Calculated properties

Cu2Pt9W (P4/mmm) by r2SCAN meta-GGA → volume per atom 14.7 A^3/atom
Bi2IrO8Sc (Cmmm) by r2SCAN meta-GGA → volume per atom 13.2 A^3/atom
Ca2O8SrV2 (R-3m) by r2SCAN meta-GGA → volume per atom 13.1 A^3/atom
NpScSe4Tl2 (P2/m) by r2SCAN+rVV10 → volume per atom 27.9 A^3/atom
ordered In0.5Ga1.5Sn (Cmcm) by r2SCAN meta-GGA → volume per atom 23.8 A^3/atom
K3O8PuV2 (P-3m1) by r2SCAN meta-GGA → volume per atom 16.8 A^3/atom
Pd4SrTe2 (P4_2/mnm) by r2SCAN meta-GGA → volume per atom 20.5 A^3/atom
Au2CuZn6 (C2/m) by r2SCAN meta-GGA → volume per atom 14.4 A^3/atom
BiHf12In3 (P4/mmm) by r2SCAN meta-GGA → volume per atom 21.7 A^3/atom
Cu5O(PO4)3 (P21/m) by r2SCAN meta-GGA → volume per atom 11.6 A^3/atom
CoMgO3 (Pnma) by r2SCAN+U → volume per atom 8.8 A^3/atom
Au4Ti3 (I4/mmm) by r2SCAN meta-GGA → volume per atom 16.9 A^3/atom
CrH8Na6 (Fm-3m) by r2SCAN meta-GGA → volume per atom 13.6 A^3/atom
La3Ru2Y (C2/m) by r2SCAN meta-GGA → volume per atom 28.8 A^3/atom
IrTaTiW (F-43m) by r2SCAN meta-GGA → volume per atom 15.8 A^3/atom
Ir7Ni3 (C2/m) by r2SCAN meta-GGA → volume per atom 13.3 A^3/atom
AgBiS3Sr (P2_1/m) by r2SCAN+rVV10 → volume per atom 24.3 A^3/atom
H6IrLiSr (F-43m) by r2SCAN meta-GGA → volume per atom 10.9 A^3/atom
ordered V2In0.5Al0.5 (P4/mmm) by r2SCAN meta-GGA → volume per atom 15.2 A^3/atom
AsCsSn (C2/m) by r2SCAN+rVV10 → volume per atom 33.9 A^3/atom
C17H17N3O2 (P-1) by r2SCAN+rVV10 → volume per atom 8.9 A^3/atom
CaTe (P6_3/mmc) by r2SCAN+rVV10 → volume per atom 32.3 A^3/atom [experiment: CaTe (Fm-3m): volume 31.93 Å³/atom (diffraction)]
Li4CrSiO6 (C2) by r2SCAN+U → volume per atom 8.0 A^3/atom
Si2Ti2W (P4/mbm) by r2SCAN meta-GGA → volume per atom 14.7 A^3/atom
Tl2Ag2PuSe4 (C2/m) by r2SCAN+rVV10 → volume per atom 26.1 A^3/atom
neodymium gallium garnet (Ga5Nd3O12) by r2SCAN meta-GGA → volume per atom 12.3 A^3/atom
Ca3Cu4Zn2 (C2/m) by r2SCAN meta-GGA → volume per atom 19.7 A^3/atom
Nb4Re (R-3m) by r2SCAN meta-GGA → volume per atom 17.2 A^3/atom
Mn2Pd8Zr (C2/m) by r2SCAN meta-GGA → volume per atom 15.4 A^3/atom
CuLa2Ni3 (Fmmm) by r2SCAN meta-GGA → volume per atom 19.5 A^3/atom
Sr3Ag3In8 (Immm) by r2SCAN meta-GGA → volume per atom 25.9 A^3/atom
AsFMg2O4 (Cc) by r2SCAN meta-GGA → volume per atom 11.7 A^3/atom